Ba2AlTaO6 (P4/mmm)
functional: r²SCAN+D3(BJ)-ATM
shear modulus (Hill average): 119.2 GPa
Young's modulus (Hill average): 291.9 GPa
elastic constant C11: 346.6 GPa
elastic constant C12: 111.8 GPa
elastic constant C13: 111.9 GPa

YAlO3 (R32)
functional: MACE-MPA-0+D3(BJ) (machine-learned potential)
shear modulus (Hill average): 78.50 GPa
Young's modulus (Hill average): 205.8 GPa
elastic constant C11: 317.8 GPa
elastic constant C12: 145.2 GPa
elastic constant C13: 122.2 GPa
elastic constant C33: 238.1 GPa

TiMoN2 (C2/m)
functional: PET-MAD-S 1.6 (machine-learned potential)
shear modulus (Hill average): 163.3 GPa
Young's modulus (Hill average): 406.7 GPa

ReO3-type WO₃
functional: PBE
shear modulus (Hill average): 127.6 GPa
Young's modulus (Hill average): 323.9 GPa
elastic constant C11: 614.0 GPa
elastic constant C12: 43.74 GPa
elastic constant C44: 69.43 GPa

Ga₃P₂As (Imm2)
functional: GFN1-xTB (tight binding)
shear modulus (Hill average): 34.98 GPa
Young's modulus (Hill average): 88.97 GPa
Poisson's ratio (Hill average): 0.272
Vickers hardness (empirical estimate): 5.282 GPa
longitudinal speed of sound in a polycrystal: 5.168 km/s
transverse speed of sound in a polycrystal: 2.894 km/s

Ni4GeS8 (F-43m)
functional: PET-OMat-S (machine-learned potential)
shear modulus (Hill average): 18.64 GPa
Young's modulus (Hill average): 50.58 GPa
elastic constant C11: 90.84 GPa
elastic constant C12: 33.24 GPa
elastic constant C13: 52.59 GPa
elastic constant C33: 72.00 GPa

Ge₃C (P4̄m2)
functional: vdW-DF
shear modulus (Hill average): 53.82 GPa
Young's modulus (Hill average): 129.4 GPa
elastic constant C11: 135.3 GPa
elastic constant C12: 42.49 GPa
elastic constant C13: 41.90 GPa
elastic constant C33: 129.7 GPa

Sn₂Si₆C₇Ge (P3m1)
functional: MACE-MPA-0 (machine-learned potential)
shear modulus (Hill average): 59.34 GPa
Young's modulus (Hill average): 154.6 GPa
elastic constant C11: 262.7 GPa
elastic constant C12: 79.99 GPa
elastic constant C13: 91.70 GPa
elastic constant C33: 153.8 GPa

Sb₅As₃ (Cm)
functional: PET-MAD-S 1.6 (machine-learned potential)
remark: doubtful: it relaxed to a cell whose proportions differ from the given one's by over 8%
shear modulus (Hill average): 14.38 GPa
Young's modulus (Hill average): 35.91 GPa

BaZrO₃ (Pm3̄m), constrained to the BaMoO₃ lattice
functional: CHGNet 0.3.0 (machine-learned potential)
shear modulus (Hill average): 80.96 GPa
Young's modulus (Hill average): 216.6 GPa
elastic constant C11: 386.1 GPa
elastic constant C12: 141.0 GPa
elastic constant C44: 61.00 GPa
Poisson's ratio (Hill average): 0.338
experiment: unstrained BaZrO3 (Pm-3m): shear modulus = 97.2 GPa (polycrystal, 96% dense, 298 K), Young's modulus = 243 GPa, Poisson's ratio = 0.237 (polycrystal, 96% dense, 298 K)

InP
functional: TPSS
shear modulus (Hill average): 30.75 GPa
Young's modulus (Hill average): 78.81 GPa
elastic constant C11: 86.58 GPa
elastic constant C12: 46.80 GPa
elastic constant C44: 41.19 GPa
experiment: shear modulus = 36.5 GPa (zincblende, isotropic polycrystal average), Young's modulus = 89 GPa, C11 = 102 GPa (cubic, single crystal, 298 K), C12 = 57.6 GPa (cubic ZnS structure), C44 = 46 GPa (single crystal, 298 K)

PbPt₃S₄ (Pmmm)
functional: PET-OMAD-S (machine-learned potential)
shear modulus (Hill average): 12.33 GPa
Young's modulus (Hill average): 35.26 GPa

TiTaCSi (R3m)
functional: PET-OMat-S (machine-learned potential)
shear modulus (Hill average): 42.02 GPa
Young's modulus (Hill average): 116.6 GPa
elastic constant C11: 251.5 GPa
elastic constant C12: 120.5 GPa
elastic constant C13: 134.2 GPa
elastic constant C33: 283.6 GPa

GaAlSb2 (Ima2)
functional: PET-OMat-S (machine-learned potential)
shear modulus (Hill average): 29.15 GPa
Young's modulus (Hill average): 72.68 GPa
highest zone-centre vibration of the computed cell: 317.7 cm⁻¹
energy relative to the P-4m2 order: -0.376 meV/atom

GaY₂N₃ (P3m1)
functional: PET-OMAD-S (machine-learned potential)
shear modulus (Hill average): 33.77 GPa
Young's modulus (Hill average): 92.88 GPa
elastic constant C11: 178.8 GPa
elastic constant C12: 97.83 GPa
elastic constant C13: 86.45 GPa
elastic constant C33: 220.1 GPa

LaYTa₂O₈ (C2)
functional: MACE-MPA-0+D3(BJ) (machine-learned potential)
shear modulus (Hill average): 66.66 GPa
Young's modulus (Hill average): 173.8 GPa
Poisson's ratio (Hill average): 0.304
longitudinal speed of sound in a polycrystal: 5.581 km/s
transverse speed of sound in a polycrystal: 2.963 km/s
elastic Debye temperature: 418.4 K